HSE run on Ba3W2O9 (#166), strontium incorporated on the barium sublattice (Sr(Ba)) (site 1 of 2), on 1 of 12 sublattice sites finished: calculated max. energy gap near E_F = 4.207 eV, calculated HOMO-LUMO gap = 4.207 eV
HSE run on ordered CuGa0.75Al0.25O2 (#10) finished: calculated max. energy gap near E_F = 2.720 eV, calculated HOMO-LUMO gap = 2.720 eV
sX-LDA run on CuGaSiO4 (#24), germanium incorporated on the silicon sublattice (Ge(Si)), on 1 of 4 sublattice sites finished: calculated max. energy gap near E_F = 2.537 eV, calculated HOMO-LUMO gap = 2.537 eV
HSE run on Bi2Si3O9 (#176), sodium incorporated on the bismuth sublattice (Na(Bi)), on 1 of 4 sublattice sites finished: calculated max. energy gap near E_F = 2.645 eV, calculated HOMO-LUMO gap = 2.094 eV
HSE run on ordered Mg0.375Cd0.625Te (#6), neutral magnesium-site vacancy (V(Mg)) (site 1 of 3), calculated in a cell of 32 atoms finished: calculated max. energy gap near E_F = 1.331 eV, total spin moment m_s of the cell = 2 μB, maximum local spin moment = 0.376 μB
PBEsol+D3(BJ) run on ordered Mg0.75Zn0.25O (#215), neutral zinc-on-magnesium antisite defect (Zn(Mg)), calculated in a cell of 32 atoms finished: calculated max. energy gap near E_F = 2.411 eV, calculated HOMO-LUMO gap = 2.411 eV
DD-r²SCANH run on CuIn5S4Se4 (#111) finished: calculated max. energy gap near E_F = 1.457 eV, calculated HOMO-LUMO gap = 1.457 eV [experiment: CuIn5S4Se4 (phase not stated): band gap 1.3 eV (film, spray-pyrolysed)]
r²SCAN0 run on Cd3Se2Te (#119), neutral selenium-site vacancy (V(Se)), calculated in a cell of 30 atoms finished: calculated max. energy gap near E_F = 2.774 eV, calculated HOMO-LUMO gap = 2.774 eV
DFT-LDA run on Ca2LaBiO6 (#148), sulfur incorporated on the oxygen sublattice (S(O)), 4.17% S-doped finished: calculated max. energy gap near E_F = 1.736 eV, calculated HOMO-LUMO gap = 1.736 eV
r²SCAN run on ordered PbHf0.5Ti0.5O3 (#8), neutral oxygen-site vacancy (V(O)) (site 2 of 4), calculated in a cell of 30 atoms finished: calculated max. energy gap near E_F = 1.455 eV, calculated HOMO-LUMO gap = 1.154 eV
GGA-PBEsol run on Ruddlesden-Popper Ba2ZrO4, tantalum incorporated on the barium sublattice (Ta(Ba)), on 1 of 10 sublattice sites (remark: doubtful: the moment doesn't fit the electron count, so bands are partly filled on this k-mesh) finished: calculated max. energy gap near E_F = 3.296 eV, calculated HOMO-LUMO gap = 0.000 eV
r²SCAN0 run on Rb4MnBr6 (#167), neutral oxygen at an interstitial site (O(i)), calculated in a cell of 44 atoms finished: calculated max. energy gap near E_F = 4.939 eV, calculated HOMO-LUMO gap = 4.939 eV, total spin moment m_s of the cell = 20 μB, maximum local spin moment = 4.719 μB
HSE run on wurtzite-stannite Ag2HgSnSe4 finished: calculated max. energy gap near E_F = 0.446 eV, calculated HOMO-LUMO gap = 0.446 eV
SCAN+rVV10 run on Cd5Hg2Se7 (#1), neutral cadmium-site vacancy (V(Cd)) (site 2 of 5), calculated in a cell of 28 atoms finished: calculated max. energy gap near E_F = 0.551 eV, calculated HOMO-LUMO gap = 0.000 eV
GGA-PBEsol run on ordered Mg0.125Cd0.875Se0.375Te0.625 (#8), arsenic incorporated on the selenium sublattice (As(Se)) (site 1 of 2), on 1 of 6 sublattice sites finished: calculated max. energy gap near E_F = 0.581 eV, calculated HOMO-LUMO gap = 0.000 eV
AM05 run on MnNiSe2O8 (#164) (remark: not the ground state) finished: calculated max. energy gap near E_F = 0.585 eV, calculated HOMO-LUMO gap = 0.585 eV
r²SCANh run on SrAgCrSe3 (#11) finished: calculated max. energy gap near E_F = 0.927 eV, calculated HOMO-LUMO gap = 0.927 eV, maximum local spin moment = 3.171 μB
HSE run on PbMn2Br6, sheet finished: calculated max. energy gap near E_F = 4.374 eV, calculated HOMO-LUMO gap = 4.374 eV, maximum local spin moment = 4.578 μB
MVS run on Cd3SnTe4 (#121), neutral cadmium-site vacancy (V(Cd)) (site 2 of 2), calculated in a cell of 32 atoms finished: calculated max. energy gap near E_F = 1.181 eV, calculated HOMO-LUMO gap = 0.000 eV
rev-vdW-DF2 run on ordered HfSnS3.5Se0.5 (#156) finished: calculated max. energy gap near E_F = 0.591 eV, calculated HOMO-LUMO gap = 0.591 eV
r²SCAN+rVV10 run on ordered PbZr0.5Ti0.5O3 (#160), antimony incorporated on the lead sublattice (Sb(Pb)) (site 2 of 2), on 1 of 8 sublattice sites finished: calculated max. energy gap near E_F = 2.924 eV, calculated HOMO-LUMO gap = 0.000 eV
GGA-PBEsol run on Ga5Al2Sb7 (#119), germanium incorporated on the antimony sublattice (Ge(Sb)) (site 4 of 4), on 1 of 14 sublattice sites finished: calculated max. energy gap near E_F = 0.347 eV, calculated HOMO-LUMO gap = 0.000 eV
SOGGA run on HZn2BO4 (#4), silicon incorporated on the boron sublattice (Si(B)), 25% Si-doped finished: calculated max. energy gap near E_F = 1.596 eV, calculated HOMO-LUMO gap = 0.539 eV [experiment: undoped HZn2BO4 (P21): band gap 5.33 eV (powder, 295 K, diffuse reflectance)]
r²SCAN+D3(BJ) run on ordered Hg0.5Zn0.5Se (#122), indium incorporated on the zinc sublattice (In(Zn)), on 1 of 8 sublattice sites finished: calculated max. energy gap near E_F = 0.361 eV, calculated HOMO-LUMO gap = 0.000 eV
evGW0@PBEsol run on α-PbO2-type GeO2 finished: calculated max. energy gap near E_F = 4.369 eV, calculated HOMO-LUMO gap = 4.369 eV [experiment: GeO2 (rutile, P42/mnm): band gap 4.68 eV (10 K, optical absorption)]
HSE run on Ag3AsS4 (#31), zinc incorporated on the silver sublattice (Zn(Ag)) (site 2 of 2), on 1 of 12 sublattice sites (remark: doubtful) finished: calculated max. energy gap near E_F = 0.827 eV
BEEF-vdW run on Sr3VSi2O8 (#164), arsenic incorporated on the silicon sublattice (As(Si)), on 1 of 6 sublattice sites finished: calculated max. energy gap near E_F = 1.448 eV, calculated HOMO-LUMO gap = 0.098 eV
HLE16 run on MgZn5S5Se (#160) finished: calculated max. energy gap near E_F = 3.073 eV, calculated HOMO-LUMO gap = 3.073 eV
GW (G0W0@r²SCAN) run on CsInBr2 (#15) finished: calculated max. energy gap near E_F = 3.998 eV, calculated HOMO-LUMO gap = 3.998 eV
HSE run on orthorhombic BaSi2 (Pnma), Pt substituting for Si (site 2 of 3), 1 in 16 finished: calculated max. energy gap near E_F = 0.577 eV, calculated HOMO-LUMO gap = 0.000 eV [experiment: undoped BaSi2 (orthorhombic, BaSi2 type, Pnma): band gap 1.3 eV (300 K, indirect; one of two listed values)]
DFT-LDA run on Rb2PbZnF6 (#225) finished: calculated max. energy gap near E_F = 3.678 eV, calculated HOMO-LUMO gap = 3.678 eV
GGA-PBEsol run on chalcopyrite-type CuPN2, bismuth incorporated on the copper sublattice (Bi(Cu)), on 1 of 8 sublattice sites finished: calculated max. energy gap near E_F = 0.977 eV, calculated HOMO-LUMO gap = 0.000 eV